Calculated properties

formula  symmetry  case  theory  result  measured
K3PO4  Pnma  -  DFT (r2SCAN)  V/N 16.8 Å3/atom  -
LiCuBeSnS4  I-4  -  DD-r2SCANH with spin-orbit coupling  theoretical bandgap 2.52 eV  -
CdZnTe2  P-4m2  (001) surface plane  r2SCAN+rVV10  surface formation energy 0.47 J/m^2  -
BaCu2GeSe2S2  Ama2  -  DFT (r2SCAN)  formation energy from the elements -0.91 eV per atom  -
GeI2  P63/m  (10-10) surface plane, another termination  r2SCAN+rVV10  surface formation energy 0.12 J/m^2  -
Bi2CoIrSe2  P21  -  r2SCAN+rVV10  theoretical bandgap 0.00 eV  -
Cr2W3O12  Pbcn  -  DFT (r2SCAN)  theoretical bandgap 2.83 eV  -
ThPd3  R-3m  -  DFT (r2SCAN)  formation energy from the elements -0.95 eV per atom  ThPd3 (P63/mmc): formation enthalpy = -344 kJ/mol (give or take 0.033, by high-temperature direct synthesis calorimetry)
KLa12Sn2VO24  R3  -  hybrid DFT (HSE06)  theoretical electronic band gap Eg with SOC included 1.81 eV  -
MgScReN4  Cmcm  substitutional Ga impurity at the Mg site  the study of a defect in HSE06 (with r2SCAN's lattice and size correction)  HSE06 depth of the defect's deepest level from the nearer band edge 0.33 eV; Ga donor level below the conduction band minimum (HSE06) 0.33 eV  -
TaW2B3  Cmcm  -  DFT (r2SCAN)  V/N 10.6 Å3/atom  -
AlAsI4Br2  P-1  -  r2SCAN+rVV10  formation energy from the elements -0.62 eV per atom  -